First-principles data

Compound; Symmetry; System; Functional; Remark; Result; measured
HfSiO4; Cmmm; -1% biaxial strain in the (001) plane; PBE0@PBE; -; calculated smallest direct gap 4.510 eV; -
ordered Cd0.25Zn0.75Se; P-43m; constrained to the CdZn3S4 lattice; HSE06@PBE; -; calculated band gap 2.7 eV; Cd0.25Zn0.75Se (alloy, F-43m): band gap 2.46 eV (film, 15 K, photoluminescence)
HfCo6Ge4Si2; P-6m2; +2% isotropic strain within the (11-20) plane; r²SCAN; -; strain normal to the (11-20) plane -1.219 %; -
MgPbZnS3; P3m1; -; GGA-PBEsol; -; calculated smallest direct gap 1.539 eV; -
PbSnSSe; R3m; -1.6% isotropic strain within the (0001) plane; GGA-PBEsol; -; "energy relative to the unstrained cell 3.533 meV/atom; mean in-plane stress, positive in tension -1.316 GPa"; -
ordered Cd0.5Hg0.5Se0.5Te0.5; P3m1; -; MACE-MPA-0 (machine-learned potential); -; volume 34 Å³ per atom; -
HfVO4; R-3m; -; LAK; -; magnetic moment 0.2 μB per atom; -
ordered AlSb0.5P0.5; P-6m2; -; LDA; doubtful: it includes the strain energy of another functional's geometry; formation energy 0.3 eV per atom; -